Computed values

PBEsol run on ZnSiO3 (Amm2) finished: volume = 13.0 Å³ per atom [observed: ZnSiO3 (C2/c): volume 11.05 Å³/atom (diffraction)]
optB88-vdW run on OsPdBi (No. 216) finished: volume = 21.4 Å³ per atom
LDA run on H2SeCl (P1), at 8 GPa finished: volume = 12.7 Å³ per atom
r²SCAN+D3(BJ) run on eta-AuSn4 (No. 68) finished: volume = 25.0 Å³ per atom [observed: AuSn4 (Aea2): volume 24.84 Å³/atom (diffraction)]